We ran r²SCAN on GeSiC (P3m1, #156) (P = 1.5 GPa) and found that its a-axis length is 3.324 Å, its lattice constant c is 8.670 Å, its volumetric mass density is 4.513 g cm⁻³, its mean nearest-neighbor separation is 1.958 Å, its shortest Si–X distance (X in the first shell) is 1.893 Å and its longest Si–X distance (X = first-shell neighbor) is 1.998 Å.

When NaHTe (P21/m) is calculated with PET-OMat-S (machine-learned potential), the polycrystalline shear modulus in the Voigt-Reuss-Hill approximation is 6.62 GPa, the Hill-averaged Young's modulus is 17.00 GPa, the isotropic Poisson ratio (VRH) is 0.283, the longitudinal acoustic velocity (polycrystalline average) is 2.533 km s⁻¹, the speed of sound (shear waves, polycrystal) is 1.393 km s⁻¹ and the Debye temperature (elastic) is 159.0 K.

When BeZn2STe2 (P6_3mc, #186) (under biaxial strain of +3% in the (11-20) plane, other dimensions fixed) is calculated with PBEsol+D3(BJ), the computed minimum direct energy gap is 0.220 eV.

When intermetallic CdAg6Al (P4/mmm, #123) is calculated with rev-vdW-DF2, the mean density of states in a window of roughly ±0.2 eV centred on E_F is 0.278 states/eV per atom.

When intermetallic CoPt3 (Pm-3m, #221) (+3% biaxial strain parallel to (001)) is calculated with r²SCAN, the maximum local spin moment is 2.310 μ_B. In the lab, unstrained CoPt3 (Pm-3m) shows an ordered moment of 1.64 μB (for Co, polarized neutron diffraction).

We ran HISS on Cu2InBTe2Se2 (P1, #1) and found that its computed minimum direct energy gap is 2.071 eV.

When intermetallic CaNi3ZnAl (P2/m, #10) (uniaxial [100] strain of -0.5%) is calculated with BEEF-vdW, the mean density of states in a window of roughly ±0.2 eV centred on E_F is 0.561 states/eV per atom, the total energy per atom referenced to zero strain is 0.146 meV atom⁻¹ and the uniaxial tensile stress (negative in compression) is -0.605 GPa.

We ran r²SCAN on Nb5Cr (Cmmm) and found that its atomic volume is 17.0 Å3/atom.

When Al2TeSe4 (I4/m, #87) (uniaxial [110] strain of -1%) is calculated with r²SCAN (remark: without LO-TO splitting), the highest optical phonon frequency at Γ is 417 cm-1.

We ran rVV10 on HfSeHI (Cm) and found that its ω_max(Γ) of the simulation cell is 1039 cm-1.

When gamma TiAl is calculated with GGA-PBEsol, the atomic volume is 15.8 Å3/atom.

When Ti3Se4Te2 (P3m1, #156) is calculated with HSE06+D3(BJ), the mean density of states in a window of roughly ±0.2 eV centred on E_F is 0.234 states/eV per atom.